Calculations on W$_{3}$Ta$_{5}$ (No. 10) with EAM (force field) yield an incompressibility of 229 GPa. With SevenNet-l3i5 (machine-learned potential), we obtain for Cr$_{6}$PSb$_{5}$ (No. 155) an incompressibility of 69 GPa. With LDA, we obtain for rock-salt tin monosulfide an incompressibility of 65 GPa. In the lab, SnS (Pnma) shows a bulk modulus of 38.68 GPa (polycrystal, 97% dense, ultrasonic speeds). Calculations on wurtzite cadmium selenide with LDA yield an incompressibility of 58 GPa. When CdSe (P63mc) is measured, the bulk modulus is 54 GPa (polycrystal, 298 K). Calculations on LiPdAl$_{2}$ (No. 225) (external pressure of 5 GPa) with PBEsol yield an incompressibility of 135 GPa. Calculations on rock-salt hafnium carbide with PET-MAD-S 1.6 (machine-learned potential) yield an incompressibility of 220 GPa. As measured, it has a bulk modulus of 241 GPa (298 K). With r2SCAN+D3(BJ), we obtain for trigonal Au2ScGaSe4 (P-3m1) an incompressibility of 63 GPa. With PBE, we obtain for HfSiC$_{2}$ (No. 156) an incompressibility of 166 GPa. Calculations on Ga$_{3}$TeSe$_{2}$ (No. 8) with MACE-MPA-0+D3(BJ) (machine-learned potential) yield an incompressibility of 34 GPa. With PET-MAD-S 1.6+D3(BJ) (machine-learned potential), we obtain for PbSrF$_{2}$I$_{2}$ (No. 166) an incompressibility of 21 GPa. Calculations on FeCoNiPb (No. 216) with EAM (force field) yield an incompressibility of 127 GPa. With PBE, we obtain for MgZnAl$_{4}$O$_{8}$ (No. 216) an incompressibility of 185 GPa. With MACE-MPA-0 (machine-learned potential), we obtain for Ga$_{3}$P$_{2}$As (No. 119) an incompressibility of 78 GPa. Calculations on Hf$_{3}$Nb$_{3}$Al$_{6}$C$_{10}$ (No. 164) with SevenNet-l3i5 (machine-learned potential) yield an incompressibility of 205 GPa. With PBEsol, we obtain for NaZnAs (No. 129) an incompressibility of 42 GPa. With PET-OMat-S (machine-learned potential), we obtain for ScGaAl2N4 (P-42m) an incompressibility of 166 GPa. Calculations on GaAlNP (No. 156) with PBEsol yield an incompressibility of 110 GPa. Calculations on CuGa$_{5}$S$_{8}$ (No. 111) with PBEsol yield an incompressibility of 49 GPa. With SevenNet-l3i5 (machine-learned potential), we obtain for InAl5Sb2As4 (Pmm2) an incompressibility of 57 GPa. With PET-OMat-S (machine-learned potential), we obtain for Ga$_{8}$P$_{7}$Sb (No. 8) an incompressibility of 69 GPa. Calculations on In$_{2}$AlP$_{2}$As (No. 156) with r²SCAN yield an incompressibility of 70 GPa. Calculations on body-centered cubic barium with PET-OMAD-S (machine-learned potential) yield an incompressibility of 7 GPa. In the lab, it shows a bulk modulus of 10.3 GPa (300 K). Calculations on α-Sn (Fd-3m) with LDA yield an incompressibility of 45 GPa. Measurements on Sn (Fd-3m) find a bulk modulus of 42.6 GPa (α (diamond cubic)). With PET-OMat-S (machine-learned potential), we obtain for CdMgSSe (No. 156) an incompressibility of 48 GPa. Calculations on Y$_{2}$SbBi (No. 166) with PET-OMat-S (machine-learned potential) yield an incompressibility of 53 GPa. With PET-MAD-S 1.6 (machine-learned potential), we obtain for MgZn$_{2}$S$_{2}$Se (No. 44) an incompressibility of 65 GPa. Calculations on BeY$_{3}$PS$_{4}$ (No. 215) with PET-OMat-S (machine-learned potential) yield an incompressibility of 71 GPa. Calculations on MgZn$_{5}$O$_{6}$ (No. 146) with MACE-MPA-0 (machine-learned potential) yield an incompressibility of 129 GPa. Calculations on Li$_{2}$VNbO$_{6}$ (No. 148) with PBEsol yield an incompressibility of 150 GPa. Calculations on Mg$_{3}$PtSe$_{2}$Te$_{2}$ (No. 47) with PBEsol yield an incompressibility of 64 GPa. Calculations on β-gallium(II) sulfide (No. 194) (same cell size and shape as GaSe) with rev-vdW-DF2 yield an incompressibility of 11 GPa. Experimentally, unstrained GaS (P63/mmc) has a bulk modulus of 37 GPa. Calculations on SnSi$_{7}$C$_{8}$ (No. 6) with PET-OMAD-S (machine-learned potential) yield an incompressibility of 201 GPa.